MgCN₂ (magnesium carbodiimide) (R3̄m) by DFT-HSE06 → atomic volume 10.9 Å³ per atom
Sr₂Ba₂SeSTe₂ (Pm), superlattice with a 2 + 2 repeat by PET-OMat-S (machine-learned potential) → atomic volume 37.0 Å³ per atom
GaAlFe₄Ti₂ (P4/mmm), superlattice with a 1 + 1 repeat by PET-OMat-S (machine-learned potential) → atomic volume 12.5 Å³ per atom
NaCuBrI (P3m1) by DFT-PBEsol → atomic volume 30.1 Å³ per atom
SnCeO₄ (P4/nmm), superlattice with a 2 + 2 repeat by DFT-r2SCAN → atomic volume 12.2 Å³ per atom
rock-salt indium monoarsenide (Fm3̄m) by DFT-PBEsol → atomic volume 22.6 Å³ per atom [observed: InAs (F-43m): volume = 27.79 Å³/atom (diffraction)]
Rh₂HfAsP (P3m1), superlattice with a 1 + 1 repeat by PET-OMat-S (machine-learned potential) → atomic volume 16.6 Å³ per atom
TiSe (titanium(II) selenide) (P6̄m2) by GFN1-xTB (tight binding) → atomic volume 18.3 Å³ per atom [observed: TiSe (P63/mmc): volume = 17.06 Å³/atom (diffraction)]
InHf₂N (R3̄m) by MACE-MPA-0 (machine-learned potential) → atomic volume 16.8 Å³ per atom
SnZnTe₂ (R3̄m), superlattice with a 1 + 1 repeat by DFT-PBEsol → atomic volume 26.5 Å³ per atom
MoWIr2Co4 (Amm2), 1 + 1 superlattice by DFT-PBEsol → atomic volume 12.3 Å³ per atom
CoRhPtW (Ama2), superlattice with a 1 + 1 repeat by DFT-PBEsol → atomic volume 13.5 Å³ per atom
KCs₅SbAs (P3m1), superlattice with a 2 + 2 repeat by DFT-r2SCAN → atomic volume 50.5 Å³ per atom
Ti6HfAl (P-3m1), 2 + 2 superlattice by DFT-r2SCAN → atomic volume 17.6 Å³ per atom
WPt2Co (Ama2) by DFT-r2SCAN → atomic volume 14.3 Å³ per atom
Zr₂TeSe (Pmc2₁) by DFT-PBEsol → atomic volume 22.0 Å³ per atom